Computed values

## AgPd8 (space group I4/mmm, #139)
PBEsol results
elastic constant C33: 234.6 GPa
elastic constant C44: 83.82 GPa
Poisson's ratio (Hill average): 0.366
longitudinal speed of sound in a polycrystal: 4.730 km/s
transverse speed of sound in a polycrystal: 2.175 km/s
elastic Debye temperature: 297.5 K

## Ga5Al3Se5S3 (space group P3m1), at 1.5 GPa
rev-vdW-DF2 results
mean electron mass: 0.48 m_e

## La2AsSe (space group C2/c, #15)
PBEsol results
energy of formation: -1.83 eV/atom

## Zn2AuPd5Ca8 (space group Fmm2, #42), Fmm2 configuration, 50% heteroatomic pairs
r2SCAN results
density of states within about 0.4 eV of the Fermi level: 0.445 states/eV per atom
energy relative to the Fmm2 order with 33% unlike pairs: 15.94 meV/atom

## Ga5In3P7Sb (space group Pm, #6)
LAK results
calculated smallest direct gap: 0.230 eV

## PtIrSi2 (space group Pmc21, #26)
vdW-DF-C09 results
volume: 14.7 Å³/atom

## PbCaLi2Cl6 (space group R3, #146), uniaxial strain ∥ [0001]: +1.5%
HSE06 results
lattice constant a: 6.803 Å
lattice constant c: 18.60 Å
density: 3.167 g/cm³
mean distance to the nearest neighbour: 2.547 Å
shortest distance from Cl to its first shell of neighbours: 2.440 Å
longest distance from Cl to its first shell of neighbours: 2.908 Å

## stannic fluoride (space group C2/c, #15)
rVV10 results
hole mass (harmonic mean over directions): 1.383 m_e

## carbon dioxide (space group P42/mnm, #136), at 1 gigapascals
rVV10 results
lowest optical phonon at the zone centre (negative if imaginary): 116.3 cm⁻¹

## Heusler TiRu2Ga (space group Fm-3m)
LDA results
density of states within about 0.2 eV of the Fermi level: 0.889 states/eV per atom
mean Fermi velocity: 3.344 10⁵ m/s

## BiSc2LiO6 (space group R3, #146), -1.5% isotropic strain within the (0001) plane
r2SCAN results
volume: 11.8 Å³/atom

## Al2TiLaO6 (space group P4/mmm, #123)
r2SCAN results
density of states within about 0.2 eV of the Fermi level: 0.132 states/eV per atom
spin polarisation near the Fermi level: 100 %
largest spin moment on one atom: 1.033 μB

## MgVO3 (space group Cmcm)
SevenNet-0 (machine-learned potential) results
volume: 14.5 Å³/atom
experiment: MgVO3 (Cmmm): volume = 13.88 Å³/atom (diffraction)

## C18H10Cl2O2S2 (space group P-1, #2), uniaxial strain ∥ [100]: +1.5%
r2SCAN results
mean electron mass: 5.15 m_e

## PdTiSi2 (space group P4/mmm, #123), ε_biax = +2% in the (001) plane, all other strains zero
r²SCAN+rVV10 results
density of states within about 0.2 eV of the Fermi level: 0.477 states/eV per atom
mean Fermi velocity: 4.506 10⁵ m/s

## ordered Hf0.75Ti0.25O2 (space group P-4m2, #115)
optB88-vdW results
calculated band gap: 2.34 eV

## Bi4Mg4CaBa (space group Cmme, #67), in the unit cell of BaCaMg4Sb4
HSE06 results
mean distance to the nearest neighbour: 3.034 Å
mean distance from the Bi site to its 4 nearest neighbours: 2.913 Å

## chalcopyrite AgGaSe2 (space group I-42d), +3.38% shear strain between [001] and [110]
r2SCAN results
calculated band gap: 0.80 eV
experiment: unstrained AgGaSe2 (I-42d): band gap = 1.8 eV

## Fe3MnNi8 (space group C2/m)
MEAM (force field) results
lowest optical phonon at the zone centre (negative if imaginary): 115.8 cm⁻¹

## Ti4VIn3 (space group I4/mmm), +2% uniaxial strain along [100]
optB86b-vdW results
density of states within about 0.2 eV of the Fermi level: 0.657 states/eV per atom

## C6H15N3O7 (space group P21, #4), at 1.5 gigapascals
rVV10 results
remark: without LO-TO splitting
top optical phonon: 3324 cm-1

## Al4CuCo2Mo (space group R-3m, #166)
r2SCAN results
reflectance at 589 nm: 45.38 %
refractive index at 589 nm: 2.561
extinction coefficient at 589 nm: 2.465
refractive index at 193 nm: 2.440
extinction coefficient at 193 nm: 2.213

## CoNbSe2 (space group P-4m2, #115), +3.6% isotropic strain within the (001) plane
r²SCAN+rVV10 results
mean in-plane stress, positive in tension: 4.211 GPa

## MnAg2I6 (space group Fm-3m, #225)
optB86b-vdW results
remark: doubtful: it includes the strain energy of another functional's geometry
energy of formation: -0.21 eV/atom